Computed values

| formula | symmetry | case | method | remark | result | experiment |
|---|---|---|---|---|---|---|
| CaIr2B2 | - | (010) film, about 9 Å thick, with Mg for the outermost Ca | hybrid DFT (HSE06) | - | near-Fermi-level density of states (DOS, window half-width ≈ 0.2 eV) 0.226 states/eV per atom | - |
| ordered In0.6Ga0.4P0.8Sb0.2(010) slab | No. 8 | film thickness 6.2 Å | hybrid DFT (HSE06) | - | surface energy σ 0.69 J/m2 | - |
| InGa2N2As | No. 156 | europium on the indium site (Eu_In) (site 2 of 2), 1 out of 8 | DFT-PBEsol | doubtful | substitution energy -1.88 eV | - |
| Zr3S5Te | No. 157 | nanosheet, N = 2 layers | DFT (LDA) | - | ionization potential (IP) 6.10 eV | - |
| Li2ReO3 | No. 167 | chromium on the rhenium site (Cr_Re), 1 out of 8 | DFT-PBEsol | doubtful | substitution energy -3.26 eV | - |
| Hf2Ta3Si4 | No. 14 | neutral silicon vacancy (V_Si) (next to 3 Hf, 1 Si and 5 Ta), 36 atoms per supercell, pure elements as reference | DFT-PBEsol | - | energy of formation 2.79 eV | - |
| Ca2ScBiO6(010) slab | No. 14 | film thickness 5.8 Å | MS1 | doubtful: it includes the strain energy of another functional's geometry | surface energy σ 1.19 J/m2 | - |
| KRhF6 | - | (11-20) thin film, approx. thickness 8 Å, Br instead of the outermost F | hybrid DFT (HSE06) | - | ionization potential (IP) 6.70 eV | - |
| rhombohedral Bi2Se3 | - | rhenium on the bismuth site (Re_Bi), 1 out of 14 | SCAN+rVV10 | doubtful: it includes the strain energy of another functional's geometry | substitution energy 2.26 eV | - |
| Ti4NbC3N2 | R-3m | neutral Nb vacancy, 40-atom cell, from the pure elements | hybrid DFT (HSE06) | doubtful: it includes the strain energy of another functional's geometry | energy of formation 6.15 eV | - |
| D1a WNi4 | - | - | DFT-PBEsol | - | average volume per atom 11.3 A^3/atom | volume 11.67 Å³/atom (diffraction) |
| Pt3S2Se4 | - | chlorine on the selenium site (Cl_Se) (site 1 of 2) in a sheet, 1 out of 12 | DFT (r2SCAN) | - | substitution energy 0.50 eV | - |
| CaHgO2 | No. 166 | - | DFT-PBEsol | - | average volume per atom 17.0 A^3/atom | - |
| YMnCo4 | No. 216 | neutral yttrium vacancy (V_Y), cell size N_atoms = 24 | hybrid DFT (HSE06) | - | near-Fermi-level density of states (DOS, window half-width ≈ 0.4 eV) 0.376 states/eV per atom; spin polarization near EF -37.33 %; largest on-site spin moment 4.198 μ_B | - |
| Sr2Ag2In | C2/c | (100) surface, 10.3 Å film | rev-vdW-DF2 | doubtful: it includes the strain energy of another functional's geometry | surface energy σ 0.65 J/m2 | - |
| Cd4Zn3SeTe6 | No. 160 | neutral cadmium vacancy (V_Cd) (site 1 of 4), 42 atoms per supercell, pure elements as reference | MACE-MPA-0+D3(BJ) (machine-learned potential) | - | energy of formation 1.63 eV | - |
| Y6RuI10 | No. 2 | neutral interstitial yttrium (Y_i), 34 atoms per supercell, pure elements as reference | DFT (r2SCAN) | - | energy of formation 0.60 eV | - |
| BaCaSb(100) slab | No. 129 | film thickness 9.9 Å | vdW-DF3-opt1 | - | E_vac − EF 2.89 eV | - |
| Ca2Rh | Fm-3m | (111) surface, 11.8 Å film | r²SCAN+D3(BJ)-ATM+SOC | - | surface energy σ 0.69 J/m2 | - |
| WIrRh2 | No. 38 | niobium on the tungsten site (Nb_W) (site 2 of 2), 1 out of 8 | DFT-PBEsol | - | near-Fermi-level density of states (DOS, window half-width ≈ 0.4 eV) 0.633 states/eV per atom | - |
| SrAuZn11 | No. 2 | neutral zinc vacancy (V_Zn) (next to 1 Au, 1 Sr and 12 Zn), 26 atoms per supercell, pure elements as reference | DFT (r2SCAN) | doubtful | energy of formation 0.79 eV | - |
| delafossite CuInO2 | - | tungsten on the indium site (W_In), 1 out of 7 | SOGGA11 | doubtful: the moment doesn't fit the electron count, so bands are partly filled on this k-mesh | net spin magnetic moment per cell 2.404 μ_B; largest on-site spin moment 1.680 μ_B | - |
| Al2Si2O7 | No. 12 | - | hybrid DFT (HSE06) | - | formation energy -2.94 eV per atom | Al2Si2O7 (phase not stated): formation enthalpy -767.5 kcal/mol, or -3.026 eV/atom (298 K) |
| La9ScSn2 | No. 123 | indium on the tin site (In_Sn), 1 out of 4 | hybrid DFT (HSE06) | - | near-Fermi-level density of states (DOS, window half-width ≈ 0.4 eV) 1.057 states/eV per atom | - |